Simulation summary

wurtzite InSb in P63mc; HSE12s; computed energy gap: 0.3 eV [observed: InSb (sphalerite, F-43m): band gap 0.18 eV (at Γ)]
tetragonal SrTiO3 in I4/mcm, -1% biaxial strain in the (001) plane; PBEsol0; computed energy gap: 4.1 eV [observed: unstrained SrTiO3 (perovskite, I4/mcm): band gap 3.26 eV (single crystal, 3 K, optical absorption)]
trigonal MoSTe in P3m1; DFT-HSE06; computed energy gap: 0.0 eV
tetragonal Mg2Pb2SnSe5 in I4/mmm, at 2 GPa; MGGAC; computed energy gap: 0.5 eV
tetragonal Pb5S2SeTe2 in I4mm; LAK; computed energy gap: 1.2 eV
TlGaF6 in R-3, +3% biaxial strain in the (0001) plane; QSGW; computed energy gap: 8.2 eV
rhombohedral YCo2NiGa4 in R-3m, -1.5% uniaxial strain along [0001]; r2SCAN+rVV10; computed energy gap: 0.0 eV
triclinic AgSnCl3 in P1; DD-r2SCANH; computed energy gap: 4.7 eV
monoclinic Co8Pt3 in C2/m; DFT-PBEsol; computed energy gap: 0.0 eV
RuCu3Al3 in R3m, +1% uniaxial strain along [11-20]; DFT-r2SCAN; computed energy gap: 0.0 eV
tetragonal KAuSe2 in P4/mbm; DD-r2SCANH; computed energy gap: 1.7 eV
orthorhombic NbAg2 in Immm, on the lattice of NbPt2; DFT-HSE06; computed energy gap: 0.0 eV
rhombohedral Mg2LaBiO6 in R3, R3 order with 100% unlike pairs; DFT-PBEsol; computed energy gap: 1.4 eV
cubic SrPbO3 in Pm-3m; r2SCAN+rVV10; computed energy gap: 0.0 eV [observed: SrPbO3 (Pnma): band gap 1.76 eV (optical)]
triclinic C11H24Cl6In2Te2 in P-1; DD-RSH-CAM; computed energy gap: 6.2 eV
monoclinic Hf2TiSi2 in C2/m; SOGGA11; computed energy gap: 0.0 eV
Ti2MnIr2PdAl2 in P-4m2, +2.4% biaxial strain in the (001) plane; DFT-HSE06; computed energy gap: 0.0 eV
rhombohedral AgBiTe2 in R3m; DFT (LDA); computed energy gap: 0.3 eV [observed: AgBiTe2 (rocksalt (B1), Fm-3m): band gap 0.3 eV]
Ni7LiCu4 in Pmm2; TM; computed energy gap: 0.0 eV
Sc4SbS2 in Cmcm, -4.5% biaxial strain in the (001) plane, other dimensions held; DFT-HSE06; computed energy gap: 0.0 eV
Al3Cu4 in I4/mmm, on the lattice of Ti3Cu4; DFT-PBEsol; computed energy gap: 0.0 eV [observed: unstrained Al3Cu4 (monoclinic): band gap 0 eV (metallic, no gap)]
TiW2Cu in P4mm; DFT-HSE06; computed energy gap: 0.0 eV
Pb2Zn2SSe3 in Cm; PBEsol+U; computed energy gap: 0.0 eV
orthorhombic Co2PtMn in Pmmm; DFT-HSE06 (remark: not the ground state); computed energy gap: 0.0 eV
tetragonal tungsten bronze K2LaNb5O15 in P4/mbm, -2.4% biaxial strain in the (001) plane; GW (G0W0 from r2SCAN); computed energy gap: 3.2 eV
triclinic InSeO3F in P-1; DFT-HSE06; computed energy gap: 4.7 eV
monoclinic HfZrTa4Mo2C6 in Pm, -1.5% biaxial strain in the (010) plane; DFT-r2SCAN; computed energy gap: 0.0 eV
ZnInGaSnN4 in Aem2, Cm order with 100% unlike pairs; CAM-B3LYP; computed energy gap: 4.1 eV
tetragonal Pb3Sn2Se5 in I4/mmm, +0.5% biaxial strain in the (001) plane; vdW-DF2; computed energy gap: 0.3 eV
orthorhombic CdSnO2 in Pmm2, at 8 GPa; HISS; computed energy gap: 1.0 eV
monoclinic YPtSiGe in Cm; AM05; computed energy gap: 0.0 eV
monoclinic CrAs3Se6S2 in C2/m; DFT-HSE06; computed energy gap: 0.0 eV